Simulation summary

Crystal  Space group  System  Functional  Average volume per atom [Å^3/atom]  expt.
double perovskite MgLa2TiO6  -  biaxially strained by -3% in the (001) plane  PET-MAD-S 1.6 (machine-learned potential)  12  unstrained MgLa2TiO6 (P21/c): volume = 12.10 Å³/atom (diffraction)
Li2ZnSnS4  I-42m  +1.5% uniaxial strain along [100]  PET-OMAD-S (machine-learned potential)  21  -
BaPbZr2O6  Pmm2  biaxially strained by -1% in the (001) plane  MACE-MPA-0 (machine-learned potential)  15  -
Cd3PbSe4  Amm2  -  AM05  31  -